{"formula": "B2 TiNi", "sg": "Pm-3m", "xc": "rev-vdW-DF2", "average volume per atom [Å3/atom]": 13.3, "experiment": "TiNi (P21/m): volume 13.70 Å³/atom (diffraction)"}
{"formula": "LaAu2Ge2", "sg": "I4/mmm, no. 139", "xc": "LAK", "average volume per atom [Å3/atom]": 22.0}
{"formula": "cubic Cs2KMnF6", "xc": "RPBE", "average volume per atom [Å3/atom]": 21.3}
{"formula": "YBCO-124 (Ba2YCu4O8)", "xc": "LDA", "average volume per atom [Å3/atom]": 12.7, "experiment": "volume 13.49 Å³/atom (295 K, diffraction)"}
{"formula": "eta-AuSn4", "sg": "Ccce", "xc": "r2SCAN+D4", "average volume per atom [Å3/atom]": 25.1, "experiment": "AuSn4 (Aea2): volume 24.84 Å³/atom (diffraction)"}
{"formula": "pyrochlore lanthanum hafnate", "sg": "Fd-3m, no. 227", "xc": "MS2", "average volume per atom [Å3/atom]": 14.0}
{"formula": "B2 ZrRu", "xc": "PET-OMat (a learned potential that was trained on PBE), at its own relaxed structure and not DFT's", "average volume per atom [Å3/atom]": 17.5, "experiment": "volume 17.16 Å³/atom (diffraction)"}
{"formula": "barium magnesium tantalate (Ba3MgTa2O9)", "sg": "P-3m1, no. 164", "xc": "AM05", "average volume per atom [Å3/atom]": 13.6, "experiment": "volume 13.65 Å³/atom (diffraction)"}
{"formula": "Nb5Si3", "sg": "I4/mcm", "xc": "LAK", "average volume per atom [Å3/atom]": 16.5, "experiment": "volume 16.03 Å³/atom (diffraction)"}
{"formula": "MnIrSn", "sg": "F-43m, no. 216", "xc": "LAK", "average volume per atom [Å3/atom]": 20.3, "experiment": "volume 19.69 Å³/atom (diffraction)"}
{"formula": "GdCd4O(BO3)3", "sg": "Cm, no. 8", "xc": "r2SCAN+D3", "average volume per atom [Å3/atom]": 11.9, "experiment": "volume 12.04 Å³/atom (293 K, diffraction)"}
{"formula": "diopside (calcium magnesium metasilicate)", "sg": "C2/c, no. 15", "xc": "r²SCAN", "average volume per atom [Å3/atom]": 10.9, "experiment": "volume 10.98 Å³/atom (diffraction)"}
{"formula": "antimony selenoiodide (SbSeI)", "sg": "Pnma, no. 62", "xc": "AM05", "remark": "it relaxed far from the starting structure", "average volume per atom [Å3/atom]": 34.8, "experiment": "volume 31.15 Å³/atom (diffraction)"}
{"formula": "Sr2(VO)3(SeO3)5", "sg": "Pnma, no. 62", "xc": "LDA", "average volume per atom [Å3/atom]": 13.3, "experiment": "volume 14.57 Å³/atom (293 K, diffraction)"}
{"formula": "La5Si3", "sg": "I4/mcm, no. 140", "xc": "PET-OMat (a learned potential that was trained on PBE), at its own relaxed structure and not DFT's", "average volume per atom [Å3/atom]": 27.9, "experiment": "volume 28.05 Å³/atom (diffraction)"}
{"formula": "yttrium tritelluride (YTe3)", "sg": "Cmcm, no. 63", "xc": "r2SCAN+D3", "average volume per atom [Å3/atom]": 29.9}
{"formula": "γ-CuTi-type ZrAg", "xc": "RPBE", "average volume per atom [Å3/atom]": 20.9, "experiment": "volume 19.85 Å³/atom (diffraction)"}
{"formula": "L12 YPd3", "xc": "vdW-DF2", "average volume per atom [Å3/atom]": 19.2, "experiment": "volume 16.83 Å³/atom (diffraction)"}
{"formula": "palladium silicide (Pd2Si)", "sg": "P-62m, no. 189", "xc": "MACE-MPA-0 (a learned potential that was trained on PBE), at its own relaxed structure and not DFT's", "average volume per atom [Å3/atom]": 14.5, "experiment": "volume 13.94 Å³/atom (diffraction)"}
{"formula": "cubic CsSnCl3", "sg": "Pm-3m", "xc": "vdW-DF3-opt2", "average volume per atom [Å3/atom]": 33.9, "experiment": "volume 33.35 Å³/atom (diffraction)"}
{"formula": "KAg2SbS4", "sg": "I-42m, no. 121", "xc": "SCAN", "average volume per atom [Å3/atom]": 25.2, "experiment": "volume 25.01 Å³/atom (diffraction)"}
{"formula": "B2 YIr", "sg": "Pm-3m, no. 221", "xc": "MS2", "average volume per atom [Å3/atom]": 19.7, "experiment": "volume 19.65 Å³/atom (diffraction)"}
{"formula": "antifluorite magnesium germanide", "xc": "PBE0", "average volume per atom [Å3/atom]": 21.6}
{"formula": "CsCeCdSe3", "sg": "Cmcm, no. 63", "xc": "B3LYP", "average volume per atom [Å3/atom]": 36.5, "experiment": "volume 32.91 Å³/atom (153 K, diffraction)"}
{"formula": "TiAu2", "sg": "I4/mmm, no. 139", "xc": "SCAN", "average volume per atom [Å3/atom]": 16.4, "experiment": "volume 16.74 Å³/atom (diffraction)"}
{"formula": "zirconium dodecaboride (ZrB12)", "sg": "Fm-3m, no. 225", "xc": "SCAN", "average volume per atom [Å3/atom]": 7.7, "experiment": "volume 7.82 Å³/atom (293 K, diffraction)"}
{"formula": "scheelite-type strontium tungstate", "xc": "PBEsol", "average volume per atom [Å3/atom]": 14.4}
{"formula": "CsInTe2", "sg": "C2/c, no. 15", "xc": "revPBE", "average volume per atom [Å3/atom]": 48.7, "experiment": "volume 42.56 Å³/atom (293 K, diffraction)"}
{"formula": "neodymium hexaboride (NdB6)", "sg": "Pm-3m, no. 221", "xc": "SCAN", "average volume per atom [Å3/atom]": 10.0, "experiment": "volume 10.05 Å³/atom (diffraction)"}
{"formula": "antifluorite K2Se", "sg": "Fm-3m", "xc": "vdW-DF2", "average volume per atom [Å3/atom]": 39.5, "experiment": "volume 37.69 Å³/atom (diffraction)"}
{"formula": "RbSb", "sg": "P2_12_12_1, no. 19", "xc": "B3LYP", "average volume per atom [Å3/atom]": 46.6, "experiment": "volume 42.17 Å³/atom (diffraction)"}
{"formula": "perovskite samarium scandate", "xc": "B3LYP", "average volume per atom [Å3/atom]": 13.0, "experiment": "volume 12.70 Å³/atom (diffraction)"}